[rev-vdW-DF2] cotunnite-type calcium difluoride: average volume per atom = 12.3 Å^3/atom; vs measured: CaF2 (Fm-3m): volume = 13.59 Å³/atom (diffraction)
[PET-MAD-S 1.6 (machine-learned potential)] Hf2Au (space group I4/mmm, tetragonal) (remark: without LO-TO splitting): ω_max(Γ) = 155 cm^-1